{"compound": "C16H14N8S2", "space_group": "P21/c", "method": "r2SCAN", "r2SCAN gap without the coupling [eV]": 3.63}
{"compound": "CsRb2At3", "space_group": "P-3m1", "method": "r2SCAN", "r2SCAN gap without the coupling [eV]": 3.67}
{"compound": "Pb5Zr4TiO15", "space_group": "Cm", "method": "r2SCAN", "r2SCAN gap without the coupling [eV]": 3.32}
{"compound": "Na5AuO2Se", "space_group": "P4/mmm", "method": "r2SCAN", "r2SCAN gap without the coupling [eV]": 2.10}
{"compound": "RbBi(SCN)4", "space_group": "P21212", "method": "r2SCAN", "r2SCAN gap without the coupling [eV]": 3.01}
{"compound": "C8H18N4O3", "space_group": "C2/c", "method": "r2SCAN", "r2SCAN gap without the coupling [eV]": 5.17}
{"compound": "Sn2Te5", "space_group": "C2/m", "method": "r2SCAN", "r2SCAN gap without the coupling [eV]": 0.18}
{"compound": "NaRaY(BO3)2", "space_group": "R-3", "method": "r2SCAN", "r2SCAN gap without the coupling [eV]": 4.20}
{"compound": "K4TlF5", "space_group": "I4/m", "method": "r2SCAN", "r2SCAN gap without the coupling [eV]": 4.85}
{"compound": "Cs2PaOBr5", "space_group": "I4mm", "method": "r2SCAN", "r2SCAN gap without the coupling [eV]": 3.10}
{"compound": "KTlGeF6", "space_group": "P312", "method": "r2SCAN", "r2SCAN gap without the coupling [eV]": 5.55}
{"compound": "Ca4PS2Br", "space_group": "P2/m", "method": "r2SCAN", "r2SCAN gap without the coupling [eV]": 1.03}
{"compound": "Li2BeCl4", "space_group": "I-42m", "method": "r2SCAN", "r2SCAN gap without the coupling [eV]": 6.93}
{"compound": "Th3PN3", "space_group": "R-3", "method": "r2SCAN", "r2SCAN gap without the coupling [eV]": 0.68}
{"compound": "C24H22ClNO3", "space_group": "P1", "method": "r2SCAN", "r2SCAN gap without the coupling [eV]": 2.67}
{"compound": "lanthanum pentaphosphide", "space_group": "P21/m", "method": "r2SCAN", "r2SCAN gap without the coupling [eV]": 0.30}
{"compound": "LiSr2SiO4F", "space_group": "P21/m", "method": "r2SCAN", "r2SCAN gap without the coupling [eV]": 5.79}
{"compound": "Hf2ON2", "space_group": "P1", "method": "r2SCAN", "r2SCAN gap without the coupling [eV]": 2.38}
{"compound": "Na3GeSe3", "space_group": "P21/c", "method": "r2SCAN", "r2SCAN gap without the coupling [eV]": 2.41}
{"compound": "Rb2ThBr5Cl", "space_group": "I4mm", "method": "r2SCAN", "r2SCAN gap without the coupling [eV]": 4.47}
{"compound": "ordered Ba1.5Ca0.5PN3", "space_group": "P-3m1", "method": "r2SCAN", "r2SCAN gap without the coupling [eV]": 0.93}
{"compound": "Hg11Ga4P4Cl16", "space_group": "C2/m", "method": "r2SCAN", "r2SCAN gap without the coupling [eV]": 2.26}
{"compound": "2H-aluminum monophosphide", "method": "r2SCAN", "r2SCAN gap without the coupling [eV]": 2.30, "expt.": "AlP (zinc blende, F-43m): band gap = 2.43 eV (298 K)"}
{"compound": "RbAuCl4", "space_group": "C2/c", "method": "r2SCAN", "r2SCAN gap without the coupling [eV]": 2.16, "expt.": "optical gap = 2.37 eV (layered ABX4 type, monoclinic, powder absorption spectroscopy)"}
{"compound": "C24H12Cl4O8S8", "space_group": "C2/m", "method": "r2SCAN", "r2SCAN gap without the coupling [eV]": 0.50}
{"compound": "KMgAuTe2", "space_group": "Cmme", "method": "r2SCAN", "r2SCAN gap without the coupling [eV]": 2.26}
{"compound": "KCuZnS2", "space_group": "Cmme", "method": "r2SCAN", "r2SCAN gap without the coupling [eV]": 2.44}
{"compound": "delafossite CuCoO2", "space_group": "R-3m", "method": "r2SCAN", "r2SCAN gap without the coupling [eV]": 1.04}
{"compound": "C17H18BrO2P", "space_group": "P-1", "method": "r2SCAN", "r2SCAN gap without the coupling [eV]": 3.91}
{"compound": "Rb2TiSb2", "space_group": "Ibam", "method": "r2SCAN", "r2SCAN gap without the coupling [eV]": 0.37}
{"compound": "C14H10ClN3S", "space_group": "P-1", "method": "r2SCAN", "r2SCAN gap without the coupling [eV]": 3.28}
{"compound": "perfluoroethylene", "space_group": "P21/c", "method": "r2SCAN", "r2SCAN gap without the coupling [eV]": 5.56}